- wollastonite-1A (CaSiO3): r2SCAN net spin moment 0.0 μB/atom
- Mn2RuAl3 in Pmma, (001) surface: r2SCAN surface energy σ 1.8 J/m^2
- ThRuSi2 in P21/m, (102) surface: r2SCAN surface energy σ 1.7 J/m^2
- Ti2Mn4Al3 in P-3m1, (02-23) surface: r2SCAN work function 3.7 eV
- chalcopyrite LiInTe2: G₀W₀@r²SCAN lowest direct QP gap from one-shot GW starting from r2SCAN 2.72 eV, E_g,dir − E_g (G0W0 on r2SCAN) 0.00 eV [experiment: band gap = 1.5 eV (tetragonal, direct)]
- Ta2O5 in Pnma: r2SCAN net spin moment 0.0 μB/atom
- CuMg2InS4 in I-42m: AFQMC on cohesion (with the RPA's size correction) E_coh (AFQMC) 3.85 eV per atom, proportion of the cohesion energy arising from correlation effects 36 %
- ZrNb2C2 in R-3m: r2SCAN modulus of elasticity in shear 133 GPa, modulus of elasticity in tension 333 GPa
- NaCaYCdF8 in I-4m2: r2SCAN bulk modulus K 87 GPa
- Cu(C4H4N2)(NO3)2·2H2O in C2/c: HSE06 computed lowest direct bandgap 4.10 eV
- InSiTe3 in R-3, start: r²SCAN, carriers: electrons: G₀W₀@r²SCAN, with spin-orbit coupling where it matters, averaged at 300 K, over all directions average electron effective mass m_e* from G0W0 0.40 m_0
- Sr2CaP4 in Fdd2: r2SCAN mean atomic volume 25 Å³ per atom
- Zr2ZnC in Cmcm: r2SCAN mean atomic volume 16 Å³ per atom
- Ta4Fe4Si7 in I4/mmm: r2SCAN mass density 9.69 g/cm3, decomposition energy (negative if stable) -8 meV atom⁻¹, cohesive energy 6.02 eV per atom, Fermi-level density of states 0.45 per eV per atom
- RbKS in Pnma: the RPA on a reaction (on r²SCAN's orbitals) energy required to release solid sulfur (RPA) 3.76 eV per S atom
- defect chalcopyrite HgGa2Te4 in I-4: r²SCAN+rVV10 computed band-gap energy 1.1 eV
- Sc4Ir7Si6 in Im-3m: r2SCAN net spin moment 0.0 μB/atom
- SbSiTe3 in R-3: diffusion Monte Carlo on cohesion (with LDA's fixed nodes, against r²SCAN+rVV10) DMC correction to E_coh -0.15 eV per atom
- Mg2Sn2AsP3 in C2: r²SCAN+rVV10 bulk modulus K 62 GPa
- BeAlH5 in P21, (10-1) surface: r2SCAN surface energy σ 0.4 J/m^2
- NdAlGe in I41md: r2SCAN (remark: 4f moments left out) net spin moment 0.0 μB/atom [experiment: saturation moment per atom = 0.9367 μB (tetragonal LaPtSi type, 1.8 K, high-field magnetisation)]
- Ir3Sn7 in Im-3m: r2SCAN bulk modulus K 129 GPa
- SrCa3O4 in Pm-3m: r2SCAN heat of formation -3.1 eV per atom
- Mg3Ga2Se6 in R3: r2SCAN bulk modulus K 36 GPa